First-principles data

Formula & Symmetry & System & Theory & Remark & Result & experiment \\
\hline
trigonal GaInN$_{2}$ & P3m1 & (11$\bar{2}$0) facet, 6.7 Å film & HSE06@PBE & - & ionization energy 6.2 eV & - \\
SrAg2O2 & I41/amd & - & GGA-PBEsol & - & hole mass (harmonic mean over directions) 0.468 m_e & - \\
Sc3AlN4 & C2/m & (010) surface, 7.7 Å film & GGA-PBEsol & - & electron affinity 2.9 eV & - \\
ceria (CeO2) & Fm-3m & (111) surface, 12.5 Å film & GGA-PBEsol & - & ionization energy 6.3 eV & CeO2 (Fm-3m): ionisation energy 7.55 eV (film, (111) face, photoelectron spectroscopy) \\
TiO2 & Pnma & Nb substituting for Ti, 1 in 8 & GGA-PBE & doubtful & net spin moment of the cell 0.032 μB; largest spin moment on one atom 0.007 μB & - \\
scheelite lutetium vanadate & - & (001) facet, 8.2 Å film & vdW-DF2 & doubtful: it includes the strain energy of another functional's geometry & surface energy 0.7 J/m2 & - \\
trigonal C$_{2}$Cs$_{2}$Pt & P$\bar{3}$m1 & - & GGA-PBEsol & - & volume 28 Å³/atom & volume 28.71 Å³/atom (diffraction) \\
monoclinic Ge$_{3}$Si$_{2}$Sn & Cm & neutral Vac$_{\mathrm{Si}}$ (site 1 of 3), 36-atom cell, from the pure elements & PET-OMat-S (machine-learned potential) & - & formation energy 1.7 eV & - \\
CuGaO2 & Pna21 & (100) surface, 8.0 Å film & r²SCAN & - & ionization energy 5.3 eV & - \\
bismuth trisulfide & - & two-dimensional structure & PBE+D3(BJ) & - & electron affinity 5.4 eV & - \\
B3 aluminium phosphide & - & (110) facet, 17.5 Å film & GGA-PBEsol & - & calculated band gap 1.1 eV & bulk AlP (F-43m): band gap 2.45 eV (300 K) \\
orthorhombic Au$_{2}$P$_{2}$Pb & Cmcm & (110) facet, 12.7 Å film & LDA & doubtful & density of states within about 0.2 eV of the Fermi level 0.312 states/eV per atom & - \\
LiAg2Cd & - & (110) film, about 9 Å thick, with Pb for the outermost Cd & rev-vdW-DF2 & doubtful & density of states within about 0.2 eV of the Fermi level 0.384 states/eV per atom & - \\
hexagonal thorium monosilicide & P6$_{3}$/mmc & neutral Vac$_{\mathrm{Th}}$, 32-atom cell & GGA-PBEsol & - & density of states within about 0.4 eV of the Fermi level 0.914 states/eV per atom & - \\
rhombohedral CoOPdSe & R3m & (11$\bar{2}$0) facet, 6.3 Å film & GGA-PBE & - & work function 5.0 eV & - \\
ZrAl3-type Pd3Tl & I4/mmm & Pb substituting for Tl, 25% Pb & GGA-PBEsol & - & density of states within about 0.4 eV of the Fermi level 0.429 states/eV per atom & - \\
Mg2AsI & P3m1 & (11-20) surface, 8.2 Å film & HSE06@PBE & - & calculated smallest direct gap 2.059 eV & - \\
PbSiC2 & P3m1 & (11-20) surface, 3.4 Å film & GGA-PBE & - & calculated smallest direct gap 0.813 eV & - \\
orthorhombic niobia & Pmmn & (010) facet, 12.9 Å film & HSE06@PBE & - & electron affinity 3.7 eV & Nb2O5 (phase not stated): electron affinity 4.25 eV (from conduction band minimum versus vacuum) \\
monoclinic AlInLi$_{2}$O$_{16}$W$_{4}$ & C2 & - & PET-OMat-S (machine-learned potential) & - & bulk modulus 121 GPa & - \\
MnPd2Li & Fm-3m & (110) surface, 8.5 Å film & GGA-PBEsol & - & work function 4.2 eV & - \\
monoclinic O$_{6}$Se$_{2}$Ti & P2$_{1}$/c & Ta$_{\mathrm{Ti}}$, 1 in 4 & r²SCAN & - & net spin moment of the cell 1 μB; largest spin moment on one atom 0.295 μB & - \\
Hf3Sn3N8 & R-3m & - & GGA-PBEsol & - & lattice constant a 6.394 Å; lattice constant c 15.57 Å & - \\
rhombohedral indium gallium zinc oxide & R3m & neutral Ga$_{\mathrm{In}}$, 28-atom cell, from the pure elements & MACE-MPA-0 (machine-learned potential) & - & formation energy -0.1 eV & - \\
trigonal AsIn$_{3}$P$_{2}$ & P3m1 & Cd$_{\mathrm{In}}$ (next to 3 As and 1 P), 1 in 12 & HSE06+D3(BJ) & doubtful & net spin moment of the cell 0.000 μB; largest spin moment on one atom 0.000 μB & - \\
WMoSe2Te2 & P3m1 & neutral W vacancy, 24-atom cell, from the pure elements & SevenNet-0+D3(BJ) (machine-learned potential) & - & formation energy 1.5 eV & - \\
orthorhombic Al$_{3}$In$_{2}$P$_{5}$ & Imm2 & (100) facet, 6.0 Å film & GGA-PBE & - & ionization energy 5.4 eV & - \\
corundum (aluminium oxide) & - & (0001) facet, 6.5 Å film & MACE-MPA-0 (machine-learned potential) & - & surface energy 1.4 J/m2 & Al2O3 (R-3c): mean surface energy 1 J/m² (from equilibrium with liquid nickel, sessile drop) \\
LiBO2 & I-42d & neutral O interstitial, 32-atom cell & PBEsol+D3 & - & calculated widest gap near the Fermi level 5.343 eV; calculated gap between filled and empty levels 5.343 eV & undoped LiBO2 (P21/c): optical gap 7.56 eV (vacuum-UV transmission cutoff) \\
HfO2 & Pca21 & (100) surface, 7.8 Å film & r²SCAN+rVV10 & doubtful: it includes the strain energy of another functional's geometry & surface energy 1.8 J/m2 & - \\
Sb2POCl & P4/nmm & (100) surface, 3.9 Å film & GGA-PBEsol & - & electron affinity 4.2 eV & - \\
Cd3S2Se & P3m1 & As substituting for Se (site 1 of 2), 1 in 6 & GGA-PBE & - & substitution energy 1.9 eV & - \\